Calculated properties

## Ga2AlNAs2 (P3m1, #156)
SG4 results
V/N: 18.7 A^3/atom

## In8P7As (R3m)
PBEsol results
incompressibility: 65 GPa

## HfV2O4 (Imma, #74)
HSE06 results
crystallographic density D_x: 7.854 g/cm³
⟨d_NN⟩: 2.088 Å
unit-cell parameter a: 6.603 Å
b: 6.607 Å
cell parameter along the c axis: 6.675 Å
Hf-site bond length averaged over the 4 nearest neighbours: 2.077 Å

## NaAuBaTeSe (P2)
M05-2X results
calculated lowest direct band-gap energy E_dir: 5.376 eV

## CuAu-ordered copper indium disulfide
HSE06 results
calculated lowest direct band-gap energy E_dir: 1.156 eV
observed: CuInS2 (I-42d): band gap = 1.55 eV (bulk)

## rutile germanium(IV) oxide, uniaxial [110] strain of -1%
r2SCAN-L results
V/N: 9.4 A^3/atom
observed: unstrained GeO2 (P42/mnm): volume = 9.23 Å³/atom (diffraction)

## B20 PtAl, ε_biax = +0.8% in the (111) plane
CHGNet 0.3.0 (machine-learned potential) results
E_strained − E_unstrained: 0.700 meV per atom
direction-averaged in-plane stress σ_ip (positive for tension): 0.995 GPa

## RbLi2InBrCl5 (P1)
PBEsol results
ε(0): 7.0

## Ga5As4Sb (I-4, #82)
PBEsol results
V/N: 23.7 A^3/atom

## AgCuIn2 (Amm2, #38)
PET-OMat-S (machine-learned potential) results
remark: without LO-TO splitting
ω_max(Γ): 165 1/cm

## Ga2SbS4 (I4/m, #87), ε_biax = +0.8% in the (001) plane
LAK results
remark: doubtful: a missing or small moment may come from starting with too little spin, or none
calculated VBM–CBM gap: 0.00 eV

## cesium hexaiodotellurate(IV) (Fm-3m, #225)
LDA results
calculated VBM–CBM gap: 1.22 eV
observed: optical gap = 1.59 eV (approximate, UV-visible diffuse reflectance)

## Zr2CdN (Cmcm, #63)
PBEsol results
V/N: 16.5 A^3/atom

## KNaSnPbBr6 (R3, #146)
PBEsol results
hole effective mass (harmonic mean over directions): 0.430 m0
VRH shear modulus G: 4.97 GPa
Young's modulus (Voigt–Reuss–Hill average): 13.75 GPa
c11: 26.07 GPa
c12: 17.49 GPa
c13: 16.83 GPa

## Ba2SrRuO6 (I4/m, #87), ε_biax = -1% in the (001) plane
r²SCAN results
remark: not the ground state
strain along the (001) plane normal: 0.763 %

## MgCaZn3Te5 (Imm2, #44)
r²SCAN results
effective mass of electrons: 0.17 m0